Simulation summary

formula	space group	case	measured	method	remark	mean atomic volume [Å³ per atom]
Al2CuPt3	P4/mmm, #123	-	-	optB86b-vdW	-	14.2
Al2AsGa3Sb4	Imm2, #44	-	-	GGA-PBEsol	-	27.5
Ag2ZnSiS4	Pmn21	+2% biaxial strain in the (001) plane	-	PBEsol+D3	-	20.0
GaIn4P4Sb	R3m, #160	-	-	GGA-PBEsol	-	26.0
FePTe	P2_1/c, #14	-	-	HSE	-	16.3
ScLa2Y	I-4m2	-	-	mBEEF	-	32.5
S2Se4Zr3	R3, #146	at 1 GPa	-	GFN1-xTB (tight binding)	doubtful: it relaxed to a cell whose proportions differ from the given one's by over 8%	23.0
BrCd2Cl5Li2	P1, #1	-	-	MACE-MPA-0 (machine-learned potential)	-	23.2
barium zincate	Cmcm, #63	-1% biaxial strain in the (001) plane	unstrained BaZnO2 (P3121): volume 17.00 Å³/atom (diffraction)	PET-OMAD-S (machine-learned potential)	-	15.0
Hg2Pb5S6Se	Imm2, #44	-	-	GGA-PBEsol	-	32.3
Ag4F5Li	I4/m, #87	-	-	GGA-PBEsol	-	12.4
Cl6GeK2Zn	R3, #146	-	-	HSE	-	34.2
GaTl2Zr	I4/mmm, #139	-	-	PET-OMAD-S (machine-learned potential)	-	21.4
Mg2O3Zn	P-6m2, #187	-1% biaxial strain in the (0001) plane	-	GGA-PBEsol	-	11.0
germanium tetrafluoride	I-43m, #217	at 6 GPa	-	HSE06+D3	-	12.5
Fe2SeTa2Te5	Pm, #6	-	-	HSE06+D3(BJ)	-	24.1